{"formula": "cubic LaCo2 intermetallic", "sg": "#227", "case": "nonmagnetic calculation", "xc": "DFT-PBEsol", "computed band gap [eV]": 0.00}
{"formula": "tetragonal Ti5Te4 (titanium telluride)", "sg": "#87", "case": "-0.8% (100) biaxial strain", "measured": "unstrained Ti5Te4 (I4/m): volume 21.65 Å³/atom (diffraction)", "xc": "PET-OMat-S (machine-learned potential)", "volume [Å³ per atom]": 21.6}
{"formula": "trigonal Al3NAs2", "sg": "#164", "xc": "rVV10", "computed band gap [eV]": 0.00}
{"formula": "C8H5ClN4", "sg": "P-1", "case": "+0.5% biaxial strain in the (001) plane", "xc": "DD-r²SCANH", "computed smallest direct gap [eV]": 5.399}